DFT results

crystal	symmetry	system	functional	remark	computed band gap [eV]	measured
HgSTe3Zn3	No. 38	(010) slab, 12.7 Å thick film	r2SCAN meta-GGA	-	0.5	-
AlCu2Y3	No. 123	(110) slab, 4.9 Å thick film	HSE06 hybrid DFT	-	0.0	-
Cs3Bi3S3TeSe2	Cm	-	HSE06 hybrid DFT	-	1.7	-
Be2Se5Zn3	No. 160	-	HSE06 hybrid DFT	-	3.0	-
NiO3Si	No. 15	(001) slab, 9.7 Å thick film	GGA-PBEsol	doubtful: the cells may differ in a second way, such as a distortion that only some of them made, so their differences needn't come from the stated change	0.3	-
HfTeH2	R3m	(11-20) surface, 10.6 Å film	LAK	-	1.3	-
CoCu8	No. 139	(001) slab, 3.6 Å thick film	r2SCAN meta-GGA	-	0.0	-
As2BiIn6Ti15	No. 69	-	HSE06 hybrid DFT	-	0.0	-
LaRhSi2	No. 11	(100) slab, 8.8 Å thick film	HSEsol+SOC	-	0.0	bulk LaRhSi2 (oC16 (CeNiSi2 type), Cmcm): band gap = 0 eV (a metal, no gap)
AgIIn2Te3	No. 8	(010) slab, 11.1 Å thick film	HSE06 hybrid DFT	-	1.3	-
Se4SnTi	No. 12	-	vdW-DF-C09	-	0.0	-
BrSbTe	No. 156	ultrathin sheet, thickness 1 layer	HSE06+D3(BJ)	-	1.9	-
LaMg8	-	film, in (110) orientation,, approximately 14 Å thick, {100} in cubic notation, with indium replacing the outermost magnesium	HSE06 hybrid DFT	-	0.0	-
Cl3CuRb	No. 140	(100) slab, 10.5 Å thick film	r2SCAN meta-GGA	-	0.0	-
ordered Rb0.5Li0.5Br	No. 71	(100) slab, 4.3 Å thick film	vdW-DF3-opt2	-	4.1	-
NbO8TiW2	-	film, in (010) orientation,, thickness ≈ 10 Å, indices referred to the ordered cell	HSE06 hybrid DFT	-	0.0	-
ordered LaAs0.5P0.5	No. 123	-	MS-B86bl	-	0.0	-
InGaSSe	P3m1	sheet, 4 layers	DFT-LDA	-	0.7	-
AsCaIn	No. 129	(100) slab, 12.5 Å thick film	WC	-	0.0	-
AlBAs2	P-4m2	-	HSE06 hybrid DFT	-	1.3	-
FeNi5	No. 65	-	r2SCAN meta-GGA	-	0.0	-
wurtzite MnTe	-	-	optB86b-vdW	not the ground state	0.0	MnTe (P63mc): band gap = 2.4 eV (film, UV-Vis absorption)
Fe5MnNi4	No. 99	-	HSE06 hybrid DFT	-	0.0	-
SrSnS2	Pmn21	-	GGA-PBEsol	-	0.6	-
AgBa2Sr	No. 62	(100) slab, 8.5 Å thick film	HLE17	-	0.0	-
BaCuO2	No. 152	(10-10) slab, 6.5 Å thick film	HSE06 hybrid DFT	-	1.4	-
InBiSe2	R3m	(11-20) surface, 4.2 Å film	HSE06 hybrid DFT	-	2.2	-
Sn2S3Se	Cm	sheet, 2 layers	rev-vdW-DF2	-	0.9	-
Ba3SrO3	R3m	-	N12	-	0.3	-
Ag3O2	No. 166	-	r2SCAN meta-GGA	-	0.0	-
Al4As4GaP	No. 44	(010) slab, 10.0 Å thick film	HSEsol	-	1.5	-
MnHfSb2	P-3m1	(10-10) surface, 6.9 Å film	HSE06 hybrid DFT	-	0.0	-